Calculated properties

Calculations on a neutral P vacancy in LiNiP2O7 (C2) (33-atom cell, from the pure elements) with WC (remark: doubtful: it includes the strain energy of another functional's geometry) yield an E_f of 9.49 eV. Calculations on a neutral zirconium-on-selenium antisite (site 4 of 5) in a sheet of Hf₂ZrSe₅Te (supercell of 27 atoms) with PBEsol yield a distance between the outermost atomic planes of 4.194 angstrom, a mean radial displacement of the defect's first coordination shell (positive outward) of 0.115 angstrom and a largest displacement of a host atom of 0.277 angstrom. With PBE, we obtain for a sheet of Bi2InSbTe6 (remark: doubtful) a valence band maximum below the vacuum level of 5.19 eV. Calculations on V₂CoNi₃Sn₂ (Pn-3m, no. 224) with MACE-MPA-0 (machine-learned potential) yield an enthalpy of formation of -0.09 eV atom⁻¹. Calculations on a sheet of GeBi₂Te₄ (R3m, no. 160) (2-layer slab) with PBE (remark: doubtful) yield a WF of 4.35 eV. Calculations on the (110) surface of fcc Ca (Fm-3m) (5.8 Å film) with PBE yield a near-Fermi-level density of states (DOS, window half-width ≈ 0.2 eV) of 1.614 states/eV per atom. Calculations on In₂Ga₃AlP₆ (Cm, no. 8) with MACE-MPA-0 (machine-learned potential) yield an enthalpy of formation of -0.38 eV atom⁻¹. With MACE-MPA-0 (machine-learned potential), we obtain for chlorine substituting for sulfur in Hf₂S (P6₃/mmc, no. 194) (1 out of 8) an energy of substitution of 1.27 eV. Calculations on a sheet of BiSbSe₂Te with HSE06+D3(BJ) (remark: doubtful) yield a valence band maximum below the vacuum level of 5.53 eV. With PBEsol, we obtain for a (11-20)-oriented ZnFeTe₂ surface (P-3m1, no. 164) (d_slab = 4.2 Å) (remark: doubtful) a ⟨d_NN⟩ of 2.509 angstrom, a vertical distance between the film's topmost and bottommost nuclei of 2.790 angstrom and a minimum interatomic distance of 2.491 angstrom. With LDA, we obtain for a (110)-oriented KMnFeAs₂ surface (Cmme, no. 67) (d_slab = 7.3 Å) (remark: doubtful: it includes the strain energy of another functional's geometry) a surface energy of 1.26 J m⁻². With r2SCAN, we obtain for a neutral oxygen monovacancy (site 1 of 5) in ordered Mg₀.₂Zn₀.₈O (Cm, no. 8) (supercell of 30 atoms) a mean radial displacement of the defect's first coordination shell (positive outward) of -0.210 angstrom and a largest displacement of a host atom of 0.227 angstrom. Calculations on a (10-10)-oriented 1T-NiTe₂ surface (d_slab = 13.3 Å) with PBEsol yield a WF of 4.70 eV. Experimentally, NiTe2 (P-3m1) has a work function of 4.5 eV (single crystal, (0001) face, 300 K, low-energy cutoff in two-photon photoemission). With PBE, we obtain for the (100) surface of Ag3Sn (Pmmn) (4.7 Å film) (remark: doubtful: it includes the strain energy of another functional's geometry) a surface energy of 0.46 J m⁻². Calculations on Cs₃TlSn₂Cl₁₂ (P-4m2, no. 115) with PBEsol yield an electron effective mass m* of 0.52 m_0. Calculations on InScAlGaO₆ (R3, no. 146) with PBE yield a mass density of 5.340 g/cm³, a ⟨d_NN⟩ of 1.971 angstrom, a lattice parameter a of 5.183 angstrom, a cell length c of 14.13 angstrom, a mean interatomic distance between gallium and its 6 nearest neighbouring atoms of 2.035 angstrom and a mean interatomic distance between scandium and its 6 nearest neighbouring atoms of 2.149 angstrom.